Simulation summary

- WTe2F (space group R-3m): GGA-PBEsol N(E) within ~0.2 eV of EF 0.531 states/eV per atom, average Fermi velocity 4.208 10⁵ m/s
- SrCaAu2Pb2 (space group P-3m1): TPSS N(E) within ~0.2 eV of EF 0.309 states/eV per atom
- MgCo2 (space group Fd-3m), up-up-down-down spin configuration: PBEsol+SOC N(E) within ~0.2 eV of EF 1.666 states/eV per atom, largest local magnetic moment (spin contribution) 0.463 μ_B, magnitude of the largest atomic orbital magnetic moment 0.038 μ_B, E − E(parallel-spin start) 70.51 meV per Co atom
- Y3C (space group R-3m), at 0.5 GPa: r²SCAN N(E) within ~0.2 eV of EF 1.090 states/eV per atom, average Fermi velocity 1.793 10⁵ m/s
- Pt5Zn (space group P4/mmm): HSE N(E) within ~0.2 eV of EF 0.838 states/eV per atom, C11 365.5 GPa, C12 134.7 GPa, C13 228.2 GPa, C33 275.0 GPa, C44 75.31 GPa
- Y4IrSe3 (space group Cmmm), fixed Y4IrS3 cell: r²SCAN N(E) within ~0.2 eV of EF 0.589 states/eV per atom
- La4SnSbTe2 (space group P2/m), fixed La4SnAsTe2 cell: HSE N(E) within ~0.2 eV of EF 0.269 states/eV per atom, arithmetic mean of the Voigt and Reuss shear moduli 33.69 GPa, isotropic Young's modulus in the Voigt–Reuss–Hill (VRH) scheme 85.98 GPa, polycrystalline Poisson's ratio ν (Hill average) 0.276, vL (polycrystal) 4.078 km/s, polycrystalline transverse sound velocity 2.267 km/s
- Pb2SnZnTe4 (space group P4/mmm), at 2 GPa: GGA-PBEsol N(E) within ~0.2 eV of EF 0.224 states/eV per atom
- Ti5Al (space group Cmmm), +1.6% biaxial strain in the (001) plane: WC (remark: doubtful: the average over energy may be far from the value at the Fermi level itself, and can even change the other way) N(E) within ~0.2 eV of EF 1.326 states/eV per atom
- YTiZr6 (space group P-6m2): SCAN+rVV10 N(E) within ~0.2 eV of EF 0.729 states/eV per atom
- TaCo4Al5 (space group P4/mmm), +0.5% equibiaxial strain in (001): vdW-DF2 N(E) within ~0.2 eV of EF 0.568 states/eV per atom, E(ε) − E(0) 0.613 meV atom⁻¹, mean in-plane stress σ∥ (positive = tensile) 1.287 GPa
- MoMnIrGe (space group F-43m): PBEsol+SOC (remark: doubtful) N(E) within ~0.2 eV of EF 0.365 states/eV per atom, largest local magnetic moment (spin contribution) 2.694 μ_B, magnitude of the largest atomic orbital magnetic moment 0.055 μ_B
- Ca2ScCu4Ge3 (space group P-4m2): r²SCAN N(E) within ~0.2 eV of EF 0.388 states/eV per atom
- In2B3N4As (space group Imm2), +4.5% biaxial strain in the (001) plane: r2SCAN+D3(BJ) (remark: doubtful: the k-mesh, or the interpolation on it, may be too coarse) N(E) within ~0.2 eV of EF 0.215 states/eV per atom
- Pd2Pt6In (space group Imm2): r2SCAN+SOC N(E) within ~0.2 eV of EF 0.968 states/eV per atom
- Ta4ZnPbC2 (space group P-6m2): vdW-DF N(E) within ~0.2 eV of EF 0.487 states/eV per atom
- HfV2N (space group P4/nmm): AM05 N(E) within ~0.2 eV of EF 0.798 states/eV per atom
- Mg2LaAs2 (space group P-3m1), +3% equibiaxial strain in (0001): r²SCAN N(E) within ~0.2 eV of EF 0.407 states/eV per atom, mean in-plane stress σ∥ (positive = tensile) 3.216 GPa
- TaMoCo5Ni (space group P4/mmm): r2SCAN+rVV10 N(E) within ~0.2 eV of EF 0.361 states/eV per atom, spin polarisation of the electronic states near the Fermi level -47.66 %, largest local magnetic moment (spin contribution) 0.577 μ_B
- bct Sn (space group I4/mmm): r²SCAN N(E) within ~0.2 eV of EF 0.501 states/eV per atom, average Fermi velocity 16.07 10⁵ m/s, arithmetic mean of the Voigt and Reuss shear moduli 5.88 GPa, isotropic Young's modulus in the Voigt–Reuss–Hill (VRH) scheme 16.97 GPa, C11 59.26 GPa, C12 50.67 GPa; vs experimental value: Sn (I41/amd): Young's modulus = 44.3 GPa (tensile); Sn (β, I41/amd): shear modulus = 18.4 GPa (293 K)
- AlB2-type CrB2: BLYP+SOC N(E) within ~0.2 eV of EF 0.863 states/eV per atom, largest local magnetic moment (spin contribution) 0.810 μ_B, magnitude of the largest atomic orbital magnetic moment 0.014 μ_B; vs experimental value: ordered moment = 0.5 μB (hexagonal C32 (AlB2-type), single crystal, for Cr, neutron scattering)
- Cu2Al3 (space group P-3m1): MGGAC N(E) within ~0.2 eV of EF 0.204 states/eV per atom
- Fe2Si (space group P-3m1), +0.5% equibiaxial strain in (0001): GGA-PBEsol N(E) within ~0.2 eV of EF 0.587 states/eV per atom, spin polarisation of the electronic states near the Fermi level 51.37 %, largest local magnetic moment (spin contribution) 2.527 μ_B, magnetocrystalline anisotropy per atom (positive favours an easy axis over an easy plane) -0.044 meV atom⁻¹, Ku -0.669 MJ/m³, orbital moment of the most magnetic element 0.014 μ_B
- Rh2In3 (space group P-3m1): HSE12s N(E) within ~0.2 eV of EF 0.517 states/eV per atom